According to PET-MAD-S 1.6 (machine-learned potential), BeLiAs in P63/mmc has a V/N of 15.8 Å³ per atom. When BeLiAs (P4/nmm) is measured, the volume is 14.57 Å³/atom (diffraction).
According to MACE-MPA-0 (machine-learned potential), Na7Pt4Sb in R3 has a V/N of 26.6 Å³ per atom.